First-principles data

Crystal; Symmetry; Case; experiment; Theory; Result
CuCr2S4; Fd-3m; (100) surface; -; r²SCAN; surface energy γ 0.74 J m⁻²
Al2NiHf6; #40; -; -; r²SCAN; "density 11.21 g/cc; formation energy with respect to competing phases -26 meV atom⁻¹; energy of cohesion 5.92 eV atom⁻¹; total density of states (TDOS) at E_F 0.72 per eV per atom"
BaGe2O5; #64; -; -; r2SCAN+rVV10; incompressibility 122 GPa
Li2O; Fm-3m; -; cohesive energy 279.5 kcal/mol (antifluorite); AFQMC on cohesion (with the RPA's size correction); "auxiliary-field QMC cohesive energy E_coh 4.03 eV atom⁻¹; correlation share of E_coh 34 %"
Al3NaSi3O11; #9; -; -; r²SCAN; E_form -3.06 eV atom⁻¹
TaCrO4; #109; -; TaCrO4 (alloy, P42/mnm): shear modulus 107 GPa, Young's modulus 268 GPa; r2SCAN+U; "elastic shear modulus 115 GPa; elastic modulus 296 GPa"
NiBi3; Pnma; -; formation enthalpy -8.001 kJ/mol (298.15 K, solution calorimetry in liquid Bi); r2SCAN+rVV10; E_form 0.01 eV atom⁻¹
WSeS; #164; -; -; vdW-DF3-opt2; "density 8.53 g/cc; formation energy with respect to competing phases 10 meV atom⁻¹"
Zr2Si; #140; (332) facet; -; r²SCAN; E_vac − E_F 3.91 eV
SnRh2Mg; #225; (331) facet; -; r²SCAN; E_vac − E_F 4.15 eV
MnCaSe2; #156; -; -; r²SCAN; incompressibility 46 GPa
Sn3Na4S8; #15; -; -; r2SCAN+rVV10; E_form -0.91 eV atom⁻¹